Calculated properties

Task: estimate the SevenNet-0 (machine-learned potential) result for Li2YScS4 (P2/m).
Answer: ΔH_f -1.81 eV atom⁻¹

Task: estimate the MVS result for Al6Si5 (R-3c) (+2% uniaxial strain along [0001]).
Answer: calculated bandgap 0.80 eV

Task: estimate the HSE06 hybrid DFT result for Ba2CaWO6 (barium calcium tungsten oxide) (No. 225).
Answer: calculated lowest direct bandgap 3.922 eV
Experiment gives Ba2CaWO6 (I4/m) an optical gap of 3.6 eV (at room temperature, from the onset of optical absorption).

Q: What does DFT (PBEsol) give for Sr2CoVO6 (Fm-3m)?
A: The mean atomic volume is 10.7 Å³ per atom.

Q: What does DFT (PBEsol) give for Li3Ag2Cu (Amm2) (-1% biaxial strain in the (001) plane)?
A: The mean atomic volume is 14.8 Å³ per atom.

Task: estimate the rVV10 result for CH7N7O4 (No. 7) (P = 2 GPa).
Answer: m_e* 3.58 m_e

Task: estimate the rev-vdW-DF2 result for PO2 (No. 14).
Answer: mean atomic volume 12.8 Å³ per atom

Q: What does r2SCAN meta-GGA give for intermetallic CoMnNi4 (No. 6)?
A: The average DOS within approximately ±0.2 eV of the Fermi level is 0.839 states/eV per atom, the spin polarisation of the electronic states near the Fermi level is -63.17 % and the largest local spin magnetic moment μ_spin is 3.574 μB.

Task: estimate the WC result for Zr2PtNiSi2 (zirconium platinum nickel silicide) (No. 160).
Answer: directional harmonic mean hole mass ⟨1/m_h*⟩⁻¹ 0.861 m_e

Q: What does PET-OMat-S (machine-learned potential) give for RuTi3Ni4Ge4 (ruthenium titanium nickel germanide) (No. 156)?
A: The wavenumber of the lowest-lying optical phonon at the Brillouin zone centre (negative if imaginary) is 24.72 1/cm.

Q: What does DFT (PBEsol) give for Hf5ZrMnMg5 (Imm2)?
A: The mean atomic volume is 20.1 Å³ per atom.

Q: What does r2SCAN meta-GGA give for intermetallic SrRu2Ga5 (No. 71) (constrained to the SrCo2Ga5 lattice)?
A: The average DOS within approximately ±0.2 eV of the Fermi level is 0.474 states/eV per atom.